Simulation summary

CoNi3Pd [P21/m]
functional: DFT (r2SCAN)
average volume per atom: 11.6 A^3/atom

CuH10C10P2O2I [C2]
functional: r²SCAN+rVV10
average volume per atom: 12.1 A^3/atom
lab value: volume 12.50 Å³/atom (103 K, diffraction)

Sr3Rh4Si4 [Immm]
functional: DFT (r2SCAN)
average volume per atom: 19.9 A^3/atom

TiMnPtGa [F-43m]
functional: DFT (r2SCAN)
average volume per atom: 14.7 A^3/atom

Sc4Pd2Pt3 [C2/m]
functional: DFT (r2SCAN)
average volume per atom: 17.3 A^3/atom

C8H7BrO2Ru [P-1, #2]
functional: r²SCAN+rVV10
average volume per atom: 11.6 A^3/atom
lab value: volume 12.71 Å³/atom (298 K, diffraction)

Sr2EuReO6 [P21/c, #14]
functional: DFT (r2SCAN)
average volume per atom: 14.3 A^3/atom

VCrGaC [P-3m1, #164]
functional: DFT (r2SCAN)
average volume per atom: 11.7 A^3/atom

Fr2Ag2HfSe4 [C222, #21]
functional: r²SCAN+rVV10
average volume per atom: 31.9 A^3/atom

Tl2HfI4Cl2 [C2/m, #12]
functional: r²SCAN+rVV10
average volume per atom: 34.6 A^3/atom

TiRuRhIn [F-43m, #216]
functional: DFT (r2SCAN)
average volume per atom: 15.4 A^3/atom

CaTcF6 [P312, #149]
functional: DFT (r2SCAN)
average volume per atom: 14.7 A^3/atom

Mg5InAl2 [I4/mcm, #140]
functional: DFT (r2SCAN)
average volume per atom: 21.8 A^3/atom

Hf8C2N3 [C2/m, #12]
functional: DFT (r2SCAN)
average volume per atom: 14.6 A^3/atom

NH4CH2NS2 [Cc, #9]
functional: r²SCAN+rVV10
average volume per atom: 11.1 A^3/atom

PbCePdS3 [P21/m, #11]
functional: DFT (r2SCAN)
average volume per atom: 24.7 A^3/atom

Pb2PtNpO6 [C2/m]
functional: DFT (r2SCAN)
average volume per atom: 15.0 A^3/atom

Ti6CuSe2 [P-62m, #189]
functional: DFT (r2SCAN)
average volume per atom: 15.7 A^3/atom

FeCrGeSe4 [P4122, #91]
functional: DFT (r2SCAN)
average volume per atom: 21.6 A^3/atom

Fe3NiRh6 [P21/m]
functional: DFT (r2SCAN)
average volume per atom: 13.2 A^3/atom

Sc11Ru4Sn9 [Cmmm, #65]
functional: DFT (r2SCAN)
average volume per atom: 20.6 A^3/atom

MgRuF6 [P-31c]
functional: DFT (r2SCAN)
average volume per atom: 12.1 A^3/atom

LiFe2OF5 [Pc, #7]
functional: r²SCAN+U
average volume per atom: 10.9 A^3/atom

KInThBr6 [P-31c, #163]
functional: r²SCAN+rVV10
average volume per atom: 39.1 A^3/atom

La(HCO2)3 [R3m, #160]
functional: DFT (r2SCAN)
average volume per atom: 10.7 A^3/atom

C13H12Br2N2OZn [P-1, #2]
functional: r²SCAN+rVV10
average volume per atom: 11.4 A^3/atom

Sc2Mn4Si5 [Ibam, #72]
functional: DFT (r2SCAN)
average volume per atom: 13.9 A^3/atom

CaMgMo2O8 [I-4m2, #119]
functional: DFT (r2SCAN)
average volume per atom: 13.7 A^3/atom

LaCmV2O8 [I-4m2, #119]
functional: DFT (r2SCAN)
average volume per atom: 14.7 A^3/atom

La8Ag2Al [C2/m, #12]
functional: DFT (r2SCAN)
average volume per atom: 32.1 A^3/atom

WRh6Sn [P4/mmm]
functional: DFT (r2SCAN)
average volume per atom: 14.6 A^3/atom

Cs2AgYbBr6 [Fm-3m, #225]
functional: r²SCAN+rVV10
average volume per atom: 33.9 A^3/atom